| Formula | Space group | Functional | Result | lab value |
|---|---|---|---|---|
| orthorhombic CaIrIn4 | Pmma | r²SCAN | r2SCAN plasma frequency 3.53 eV; r2SCAN resistivity of a square wire of width 8 nm at 300 K 30.6 μΩ-cm; electron-phonon resistivity at 77 K in the Ziman approximation 4.05 μΩ-cm; r2SCAN relative temperature coefficient of the electron-phonon resistivity, d(ln ρ)/dT, at 300 K 0.347 % per K; τ_Drude (300 K, r2SCAN) 19.3 fs; r2SCAN electrical resistivity anisotropy ratio (max/min) 2.24 | - |
| rhombohedral YP3 | R-3m | r2SCAN+rVV10 | ρ 3.50 g cm⁻³; decomposition energy ΔEd (compound minus competing phases) 206 meV/atom; cohesive energy of the solid 4.51 eV atom⁻¹ | - |
| cubic HfTc2Al | Fm-3m | GGA-PBEsol | net spin moment 0.00 μB/atom | - |
| monoclinic SrSnSe2 | Cc | optB86b-vdW | ρ 5.16 g cm⁻³ | - |
| tetragonal TlCuCdSe2 | I-4m2 | r²SCAN | E_form -0.42 eV atom⁻¹ | - |
| orthorhombic Ge(NH2)2 | Cmc21 | perturbation theory for the dielectric response (r2SCAN) | high-frequency dielectric constant ε∞ used in the polaron model 5.54 | - |
| AuScGeTe3 | R3m | r²SCAN | high-frequency relative permittivity 23.59 | - |
| orthorhombic K3NbWO7 | Cmc21 | r2SCAN+rVV10 | net spin moment 0.00 μB/atom | - |
| orthorhombic Ge2ON2 | Cmc21 | r2SCAN with independent particles and HSE06's gap, at 589 nm | double refraction at 589 nm (if that is longer than the direct-gap wavelength) 0.096; refractive index at 589 nm (for photon energies below the direct gap) 1.93 | - |
| CoRh(BO3)2 | R-3 | r²SCAN | computed E_gap 1.35 eV | - |
| rhombohedral LiVN2 | R-3m | HSE | computed min. direct gap 0.27 eV | - |
| cubic Cs2TlBiCl6 | Fm-3m | DD-RSH-CAM with spin-orbit coupling | computed E_gap 2.01 eV | - |
| K2Ge(IO3)6 | P3 | r²SCAN | average volume per atom 17.4 Å3/atom | K2Ge(IO3)6 (R-3): volume = 15.11 Å³/atom (diffraction) |
| orthorhombic CsBiF4 | Cmc21 | r2SCAN with spin-orbit coupling | r2SCAN+SOC band gap 3.18 eV | - |
| MgPdZn | Pnma | r²SCAN | E_form -0.50 eV atom⁻¹ | - |
| hexagonal MoP2 | P63/mmc | r²SCAN | E_form -0.53 eV atom⁻¹ | - |